Calculated properties

HSE06 hybrid DFT predicts that rhombohedral CsGeCl3 [R3m] has a lattice constant of the cubic crystal in HSE06 of 5.309 Å, a lowest polar frequency in HSE06 of -163 cm⁻¹, negative if imaginary, a depth of the deepest polar well in HSE06 of 199.4 meV per formula unit, a polarisation at the well's bottom in HSE06 of 33.5 μC/cm² and a polar mode's effective charge in HSE06 of 6.79 e.
HSE06 hybrid DFT gives rhombohedral CsGeI3 a lattice constant of the cubic crystal in HSE06 of 5.955 Å, a lowest polar frequency in HSE06 of -107 cm⁻¹, negative if imaginary, a depth of the deepest polar well in HSE06 of 120.7 meV per formula unit, a polarisation at the well's bottom in HSE06 of 30.7 μC/cm² and a polar mode's effective charge in HSE06 of 9.13 e.
r2SCAN meta-GGA predicts that perovskite KNiF3 has a formation energy of -2.64 eV/atom.
PyBaMM predicts that LiFePO4 [Pnma] (cutoff: 4.4, rate: 1, voltage: 3.38, barrier: 0.33) has an energy delivered per kg of cathode in the simulated cell of 566 Wh/kg, a charge delivered per g of cathode in the simulated cell of 169 mAh/g and a mean voltage on discharge in the simulated cell of 3.36 V.
r2SCAN meta-GGA predicts that KPdF3 [Pm-3m] has a volume of 15.5 Å³/atom.
As measured, GaP (F-43m) has a band gap of 2.24 eV (p-type). HSE06 hybrid DFT predicts that zinc blende GaP [F-43m] has a band gap by HSE06 of 2.26 eV.
r2SCAN meta-GGA predicts that Pb [Fm-3m] has a net magnetic moment of 0.00 μB/atom.
r2SCAN meta-GGA predicts that Eu2MgH6 [P-3m1] has a calculated band gap of 0.43 eV.
GW (G₀W₀@r²SCAN) gives ordered Mg0.75Zn0.25O [Pm-3m] (start: r²SCAN) a calculated band gap of 5.09 eV.
r2SCAN meta-GGA gives LiGaSiO4 [Imma] a density of 4.54 g/cm³ and a cohesive energy of 5.42 eV/atom.
HSE06 without spin-orbit coupling gives KNa2Bi [Fm-3m] an inversion energy by HSE06 without spin-orbit coupling (negative if inverted) of 0.54 eV.
r2SCAN meta-GGA gives LiMnPO4 [Pnma] a net magnetic moment of 0.00 μB/atom.
Experimentally, Al0.75Ga0.25N (alloy, wurtzite, P63mc) has a band gap of 5.25 eV (film, 300 K, deep-UV photoluminescence). GW (G₀W₀@r²SCAN) predicts that GaAl3N4 [I-42m] (start: r²SCAN) has a calculated band gap of 5.28 eV.
spin Monte Carlo predicts that rhombohedral La2NiMnO6 [R-3] has a net moment as a share of the spins' sum of 100 %.
FDTD gives KMoO3 [Pm-3m] (wavelength: 1064, diameter: 100, height: 30) an absorption efficiency at 1064 nm of 5.46, a wavelength of the disc's resonance of 1054 nm and a disc's absorption efficiency at its resonance of 5.62.
r2SCAN meta-GGA predicts that LiEuN [P42/mmc] has a volume of 16.4 Å³/atom.
Experimentally, MgZn2O3 (alloy, P63mc) has a band gap of 3.99 eV (film, optical transmission). r2SCAN meta-GGA predicts that MgZn2O3 [R3m] has a calculated band gap of 1.82 eV.
r2SCAN meta-GGA predicts that ordered In0.75Ga0.25P [I-42m] has a density of 4.60 g/cm³, an energy above competing phases of 11 meV/atom and a cohesive energy of 3.35 eV/atom.
r2SCAN meta-GGA predicts that beta-Ga2O3 [C2/m] has a hole self-trapping energy in r2SCAN of 0.00 eV and a depth of the self-trapped hole's level in r2SCAN of 0.00 eV.
Independent particles on r²SCAN's bands predicts that In2GaP3 [Imm2] (gap: 1.545, wavelength: 589) has a photon energy at which absorption reaches 1 per μm of 1.65 eV and a long-wave refractive index by independent particles of 3.04.
dynamics in feram predicts that rhombohedral CsGeBr3 (kelvin: 350) has a Curie temperature in feram of 412 K and a polarisation at 350 K in feram of 25.0 μC/cm².
r2SCAN meta-GGA predicts that Pb3Bi [Pm-3m] has a formation energy of 0.03 eV/atom.
r2SCAN meta-GGA gives RbPdF3 [Pm-3m] a calculated least direct gap of 2.16 eV.
In the lab, EuH2 (Pnma) shows a band gap of 1.85 eV (optical absorption). r2SCAN meta-GGA predicts that EuH2 [Pnma] has a calculated band gap of 0.40 eV.